CdMgZnSSe2 (space group Cc), +1.5% uniaxial strain along [010], other dimensions held by DFT-r2SCAN → energy relative to the unstrained structure 1.582 meV/atom, uniaxial stress (tension positive) 1.354 GPa
monoclinic WMo2STe5 (space group Cm, #8) by rVV10 → orientationally averaged effective hole mass (harmonic average) 1.299 m0, G_Hill 24.34 GPa, Hill-averaged Young's modulus 60.70 GPa, highest phonon frequency at q = 0 for the cell used in the calculation 338.5 1/cm, isotropic Poisson ratio (VRH) 0.247
tetragonal zirconium oxide (space group P4_2/nmc, #137), +2% (100) biaxial strain by mBJ → calculated band gap 4.93 eV; vs lab value: unstrained ZrO2 (tetragonal, P42/nmc): band gap 5.8 eV
In2CN2O2 (space group P63/mmc) by DFT-r2SCAN (remark: doubtful) → orientationally averaged effective hole mass (harmonic average) 1.409 m0
cubic MnFe2Si (space group Fm-3m, #225), -1.5% [001] uniaxial strain by DFT-PBEsol → net magnetic moment μ 0.75 μB/atom; vs lab value: unstrained MnFe2Si (Fm-3m): saturation moment per atom 0.4625 μB (2 K, spontaneous magnetization)
monoclinic SrPd2In5 (space group C2/m, #12), at the lattice parameters of SrCu2In5 by DFT-r2SCAN → density of states within about 0.2 eV of the Fermi energy 0.294 states/eV per atom
tetragonal Mg2Zn3O5 (space group I-4m2, #119) by PET-OMAD-S+D3(BJ) (machine-learned potential) → lowest Γ-point phonon frequency excluding acoustic modes (imaginary reported as negative) 88.64 1/cm, orientation-averaged phonon thermal conductivity at 300 K 25.95 W m⁻¹ K⁻¹, κ_L (⊥ c, 300 K) 30.85 W m⁻¹ K⁻¹, κ_l,avg (300 K, no isotope scattering) 27.70 W m⁻¹ K⁻¹
hexagonal MnNi5 (space group P-6m2, #187) by DFT-PBEsol → volume 10.4 Å^3/atom
cubic MoGe (space group Pm-3m, #221) by DFT-r2SCAN → density of states within about 0.2 eV of the Fermi energy 1.196 states/eV per atom
orthorhombic tellurium disulfide (space group Fdd2, #43) by MGGAC → calculated band gap 1.62 eV
HgBeC4N4S4 (space group I-4) by DFT-HSE06 (remark: doubtful: it includes the strain energy of another functional's geometry) → E_form -0.02 eV per atom
rhombohedral Mg4SnS4Te (space group R3m, #160) by DFT-PBEsol → E_form -1.13 eV per atom
trigonal Cd3Zn3S5Se (space group P3m1, #156) by PET-OMAD-S (machine-learned potential) → volume 22.4 Å^3/atom
In2GaPBi2 (space group P3m1) by DFT-HSE06 → density of states within about 0.2 eV of the Fermi energy 0.061 states/eV per atom
orthorhombic lithium metahafnate (space group Cmmm, #65) by DFT-r2SCAN (remark: without LO-TO splitting) → highest Γ-point phonon frequency 657 1/cm
FeCo4 (space group R-3m) by DFT-r2SCAN → lowest Γ-point phonon frequency excluding acoustic modes (imaginary reported as negative) 66.41 1/cm
CrB-type strontium monosilicide by MS-B86bl (remark: doubtful) → Fermi-surface average of v_F 3.803 10⁵ m/s
tetragonal InAl4Sb5 (space group I-4, #82) by MACE-MPA-0 (machine-learned potential) → elastic constant C44 30.56 GPa, isotropic Poisson ratio (VRH) 0.299, H_V (empirical estimate) 3.456 GPa, polycrystalline P-wave velocity 4.234 km s⁻¹, transverse wave speed c_T in a polycrystalline solid 2.266 km s⁻¹, Debye temperature derived from elastic moduli 239.9 K
Ca2Ga3Al (space group Cm) by DFT (LDA) → E_form -0.57 eV per atom
tetragonal PdNi2Ga (space group P4/mmm, #123) by BLYP → E_form -0.23 eV per atom
LiTeO3F (space group C2/m) by SevenNet-l3i5+D3(BJ) (machine-learned potential) (remark: doubtful: it relaxed to a cell whose proportions differ from the given one's by over 8%) → volume 14.2 Å^3/atom
monoclinic LiSeO3F (space group C2/m, #12) by DFT-r2SCAN → m_e* 0.81 m0
rhombohedral LaZnPO (space group R-3m, #166), uniaxial strain ∥ [11-20]: -4.5%, transverse dimensions constant by DFT-PBEsol → energy relative to the unstrained structure 22.52 meV/atom, uniaxial stress (tension positive) -9.245 GPa
tetragonal Ti2ZrVGe2 (space group P-4m2, #115), -0.5% (001) biaxial strain by r2SCAN+rVV10 → calculated band gap 0.00 eV